Computed values

Within SevenNet-l3i5 (machine-learned potential), Fe3Co3Zn2C2 [No. 99] (biaxially strained by -2% in the (001) plane) is found to have a volume per atom of 10 Å3/atom.

Within r2SCAN meta-GGA, B1 YSe is found to have a volume per atom of 24 Å3/atom. When it is measured, the volume is 23.19 Å³/atom (diffraction).

Within DFT (PBEsol), Ca3Pb [No. 221] (+1.6% [001] uniaxial strain) is found to have a volume per atom of 31 Å3/atom.

Within r2SCAN meta-GGA, WMoC2 [Pmm2] (+0.8% uniaxial strain along [010]) is found to have a volume per atom of 10 Å3/atom.

TiCrSb [No. 189] was studied in PET-OMat-S (machine-learned potential), where its volume per atom equals 18 Å3/atom.

Ba2SrO3 [No. 164] (P = 1 GPa) was studied in SevenNet-l3i5 (machine-learned potential), where its volume per atom equals 20 Å3/atom.

In5Bi3 [I4/mcm] was studied in r2SCAN meta-GGA, where its volume per atom equals 29 Å3/atom.

PbGeO2 [No. 12] (P = 3 GPa) was studied in rev-vdW-DF2, where its volume per atom equals 16 Å3/atom.

Within DFT-LDA, cubic KTaO3 (biaxially strained by -3.6% in the (001) plane) is found to have a volume per atom of 12 Å3/atom. In the lab, unstrained KTaO3 (Pm-3m) shows a volume of 12.69 Å³/atom (298 K, diffraction).

3R-NbS2 was studied in rev-vdW-DF2, where its volume per atom equals 19 Å3/atom.

Within r2SCAN meta-GGA, Mg2Cd3ZnTe6 [No. 21] (+1% [100] uniaxial strain) is found to have a volume per atom of 34 Å3/atom.

Within PET-OMat-S (machine-learned potential), KZnAs [No. 186] is found to have a volume per atom of 30 Å3/atom. Experimentally, KZnAs (P63/mmc) has a volume of 26.43 Å³/atom (diffraction).

InGaAlP3 [No. 8] (biaxially strained by +1.5% in the (100) plane) was studied in PET-OMat-S (machine-learned potential), where its volume per atom equals 23 Å3/atom.

Within DFT (PBEsol), anti-CdI2-type Ti2O (biaxially strained by +1% in the (0001) plane) is found to have a volume per atom of 12 Å3/atom.

Bi3Te2Se [No. 156] (biaxially strained by -1% in the (0001) plane) was studied in PBE+D3(BJ), where its volume per atom equals 32 Å3/atom.

alpha-quartz SiO2 [No. 152] was studied in DFT-LDA, where its volume per atom equals 12 Å3/atom. Measurements on SiO2 (P3121) find a volume of 12.55 Å³/atom (diffraction).

Within DFT (PBEsol), ZnFeO2 [No. 123] is found to have a volume per atom of 10 Å3/atom.

Within r2SCAN meta-GGA, Sr3HfTi2O9 [No. 123] (biaxially strained by +1.6% in the (110) plane) is found to have a volume per atom of 13 Å3/atom.

Within MACE-MPA-0+D3(BJ) (machine-learned potential), TaSbO5 [No. 6] (remark: doubtful) is found to have a volume per atom of 14 Å3/atom.

Within DFT (PBE), WRuO4 [No. 113] is found to have a volume per atom of 11 Å3/atom.

Within optB88-vdW, Ti3Pb [P63/mmc] is found to have a volume per atom of 18 Å3/atom.

SnGeO2 [No. 36] (P = 3 GPa) was studied in optB88-vdW, where its volume per atom equals 16 Å3/atom.

Within EAM (force field), AlMoCo6 [P-6m2] (-0.8% biaxial strain in the (11-20) plane) is found to have a volume per atom of 12 Å3/atom.

body-centered cubic Sr was studied in optB88-vdW, where its volume per atom equals 54 Å3/atom. In experiments on Sr (Fm-3m), the volume is 56.32 Å³/atom (diffraction).

Within DFT (PBE), AuBiO2 [P4mm] is found to have a volume per atom of 17 Å3/atom.

Li3Cu3PAs [No. 156] was studied in PET-OMat-S (machine-learned potential), where its volume per atom equals 14 Å3/atom.

AgCuBr2 [No. 156] (biaxially strained by +1.5% in the (0001) plane) was studied in DFT (PBE), where its volume per atom equals 27 Å3/atom.

Ti2Mo2CN3 [P3m1] (-1.5% uniaxial strain along [0001]) was studied in PET-OMat-S (machine-learned potential), where its volume per atom equals 10 Å3/atom.

VFeBi [No. 216] was studied in DFT (PBEsol), where its volume per atom equals 17 Å3/atom.

L12 FePd3 was studied in r2SCAN meta-GGA, where its volume per atom equals 14 Å3/atom.

Within DFT (PBEsol), NbIr [Pmma] is found to have a volume per atom of 16 Å3/atom. As measured, NbIr (P4/mmm) has a volume of 15.68 Å³/atom (diffraction).

MgZnO2 [P4/mmm] (+3% biaxial strain in the (001) plane) was studied in DFT (PBEsol), where its volume per atom equals 10 Å3/atom.